We ran DFT (PBE) on NaLiCl2 (P4/mmm) and found that its volume is 20.4 Å³/atom.

When KYS2 (R-3m) is calculated with PET-OMAD-S (machine-learned potential), the mean lattice thermal conductivity at 300 K is 4.630 W/(m K), the lattice thermal conductivity across the c axis at 300 K is 5.567 W/(m K), the lattice thermal conductivity along the c axis at 300 K is 2.757 W/(m K) and the mean lattice thermal conductivity at 300 K with a single isotope of each element is 4.662 W/(m K).

When NbAs (I41md) (at 5 GPa) is calculated with PET-OMAD-S (machine-learned potential), the shear modulus (Hill average) is 80.87 GPa, the Young's modulus (Hill average) is 210.7 GPa, the elastic constant C11 is 271.0 GPa, the elastic constant C12 is 170.8 GPa, the elastic constant C13 is 130.1 GPa and the elastic constant C33 is 219.9 GPa.

As measured, RbLiS (P4/nmm) has a volume of 23.67 Å³/atom (diffraction). We ran PET-OMAD-S (machine-learned potential) on RbLiS (P4/nmm) and found that its volume is 22.9 Å³/atom.

When Nb6InSn (Pm-3) is calculated with PET-OMAD-S (machine-learned potential) (remark: doubtful: the cell is unstable against strain in DFT), the shear modulus (Hill average) is 37.21 GPa, the Young's modulus (Hill average) is 103.1 GPa, the Poisson's ratio (Hill average) is 0.385, the longitudinal speed of sound in a polycrystal is 4.703 km/s, the transverse speed of sound in a polycrystal is 2.031 km/s and the elastic Debye temperature is 259.7 K.

We ran RPBE+D3 on wurtzite BN and found that its hole mass (harmonic mean over directions) is 0.692 m_e.

When NiAs-type NiTe is calculated with DFT (PBE) (remark: doubtful), the mean Fermi velocity is 4.420 10⁵ m/s.

When Rb4IBr3 (Pm-3m) is calculated with optB88-vdW, the hole mass (harmonic mean over directions) is 1.230 m_e, the shear modulus (Hill average) is 7.09 GPa, the Young's modulus (Hill average) is 18.24 GPa, the highest zone-centre vibration of the computed cell is 114.2 cm⁻¹, the energy of mixing from RbI and RbBr in the Fm-3m structure is 15.09 meV/atom and the Poisson's ratio (Hill average) is 0.286.

Measurements on SrO (Fm-3m) find a shear modulus of 59 GPa (rocksalt), a Young's modulus of 143 GPa (cubic, polycrystal, 293 K), a C11 of 160.1 GPa (cubic, single crystal, 300 K) and a C12 of 46 GPa (rocksalt). We ran DFT (PBEsol) on B1 SrO and found that its hole mass (harmonic mean over directions) is 0.805 m_e, its shear modulus (Hill average) is 59.48 GPa, its Young's modulus (Hill average) is 147.3 GPa, its elastic constant C11 is 185.6 GPa and its elastic constant C12 is 47.96 GPa.

We ran DFT (PBE) on layered LiRhO2 (R-3m) and found that its volume is 9.7 Å³/atom.

When antifluorite Rb2Se (Fm-3m) is calculated with DFT (PBE), the electron effective mass is 0.32 m_e.

When Nb2ZrTiN4 (P4mm) (on the lattice of Hf2ZrTiN4) is calculated with DFT (r2SCAN), the mean distance to the nearest neighbour is 2.190 Å and the mean distance from the Nb site to its 6 nearest neighbours is 2.253 Å.

When TiSiC2 (P-4m2) is calculated with PET-OMAD-S (machine-learned potential), the elastic constant C44 is 60.86 GPa, the Poisson's ratio (Hill average) is 0.332, the longitudinal speed of sound in a polycrystal is 8.828 km/s, the transverse speed of sound in a polycrystal is 4.431 km/s and the elastic Debye temperature is 653.3 K.

Experiment gives HgS (F-43m) a linear thermal expansion coefficient of 7.7 10⁻⁶/K (zincblende, 300 K). We ran DFT (PBEsol) on metacinnabar (HgS) (remark: doubtful) and found that its mean linear thermal expansion coefficient at 300 K is 2.842 10⁻⁶/K.

When Li8Te3O (Pm-3m) is calculated with DFT (PBEsol), the electron effective mass is 0.38 m_e.

Measurements on unstrained AlN (2H, P63mc) find a band gap of 6.2 eV (direct). When wurtzite AlN (+1% biaxial strain in the (0001) plane, other dimensions held) is calculated with LDA (VWN), the calculated band gap is 3.97 eV.

When SrCl2 (Fm-3m) is measured, the band gap is 7.5 eV (Cl K and L2). When fluorite-type SrCl2 is calculated with GW (G0W0 from PBEsol), the calculated band gap is 7.61 eV.

When AlB2N2P (I-4m2) is calculated with DFT (PBEsol), the elastic constant C13 is 136.1 GPa, the elastic constant C33 is 396.7 GPa, the elastic constant C44 is 200.7 GPa, the Poisson's ratio (Hill average) is 0.193, the Vickers hardness (empirical estimate) is 25.19 GPa and the longitudinal speed of sound in a polycrystal is 11.71 km/s.

When InGaN2 (P-4m2) is calculated with DFT (PBEsol), the lowest optical phonon at the zone centre (negative if imaginary) is 145.7 cm⁻¹.

We ran PBEsol on HSE06 bands+SOC on MgZnTe2 (P-4m2) (-3% biaxial strain in the (001) plane) and found that its electron mobility at 300 K (mean over directions) is 740.3 cm²/(V s), its electron mobility at 300 K (in the strained plane, on average) is 745.4 cm²/(V s), its electron mobility at 300 K (normal to the strained plane) is 730.1 cm²/(V s), its hole mobility at 300 K (mean over directions) is 140.6 cm²/(V s), its hole mobility at 300 K (in the strained plane, on average) is 166.2 cm²/(V s) and its hole mobility at 300 K (normal to the strained plane) is 89.19 cm²/(V s).

We ran DFT (LDA) on Li (Im-3m) (-2.25% biaxial strain in the (111) plane, other dimensions held) and found that its resistivity times mean free path, ρλ (in the basal plane) is 9.081 10⁻¹⁶ Ω m², its resistivity times mean free path, ρλ (along c) is 9.216 10⁻¹⁶ Ω m², its energy relative to the unstrained cell is 2.415 meV/atom and its mean in-plane stress, positive in tension is -1.018 GPa.

We ran DFT (PBEsol) on RhPtAl2 (P4/mmm) (remark: without LO-TO splitting) and found that its highest zone-center phonon is 390 cm-1.

We ran WC on Ag (Fm-3m) (-2% biaxial strain in the (001) plane) and found that its resistivity times mean free path, ρλ (in the basal plane) is 8.441 10⁻¹⁶ Ω m², its resistivity times mean free path, ρλ (along c) is 8.379 10⁻¹⁶ Ω m² and its mean in-plane stress, positive in tension is -1.618 GPa.

We ran PBE+D3 on zinc blende GaSb (+1.5% biaxial strain in the (110) plane, other dimensions held) and found that its energy relative to the unstrained cell is 4.403 meV/atom and its mean in-plane stress, positive in tension is 1.678 GPa.

In experiments on Mo (Im-3m), the plasma energy is 7.2 eV (295 K, Drude fit). In experiments on Mo (Im-3m), the product of resistivity and mean free path is 6.2 10⁻¹⁶ Ω m² (film, 295 K, by Fuchs' model, Fuchs-Sondheimer fit of resistivity against thickness). We ran DFT (PBE) on Mo (Im-3m) and found that its density of states within about 0.2 eV of the Fermi level is 0.634 states/eV per atom, its mean Fermi velocity is 7.815 10⁵ m/s, its Drude plasma energy (mean over directions) is 8.537 eV and its resistivity times mean free path, ρλ (mean over directions) is 6.093 10⁻¹⁶ Ω m².

When GaP (F-43m) at ambient pressure is measured, the volume is 20.24 Å³/atom (diffraction). We ran GFN1-xTB (tight binding) on zinc blende GaP (F-43m) (at 2 GPa) and found that its volume is 21.9 Å³/atom.

When WRu2In (Fm-3m) is calculated with DFT (PBEsol) (remark: without LO-TO splitting), the highest zone-center phonon is 209 cm-1.

We ran DFT (PBEsol) on Y2ZnHg (Fm-3m) and found that its volume is 23.4 Å³/atom.

Measurements on ZnO (P63mc) find a Young's modulus of 124 GPa (298 K). Measurements on ZnO (wurtzite, P63mc) find a hole mass of 0.59 m_e and a shear modulus of 44 GPa (ceramic). When zinc blende ZnO is calculated with DFT (PBEsol), the hole mass (harmonic mean over directions) is 0.346 m_e, the shear modulus (Hill average) is 38.82 GPa, the Young's modulus (Hill average) is 107.0 GPa, the elastic constant C11 is 171.9 GPa and the elastic constant C12 is 134.4 GPa.

As measured, unstrained BaCO3 (Pnma) has a volume of 15.22 Å³/atom (diffraction). When BaCO3 (R3m) (+4.5% uniaxial strain along [0001]) is calculated with PBE+D3(BJ), the volume is 15.6 Å³/atom.

We ran DFT (PBEsol) on Zn2SeTe (P-4m2) and found that its shear modulus (Hill average) is 25.69 GPa, its Young's modulus (Hill average) is 66.96 GPa, its elastic constant C11 is 98.25 GPa, its elastic constant C12 is 27.36 GPa and its elastic constant C13 is 45.72 GPa.

We ran PBE+D3(BJ) on GaAlO3 (R3m) (+0.5% biaxial strain in the (0001) plane) and found that its bulk modulus is 104 GPa.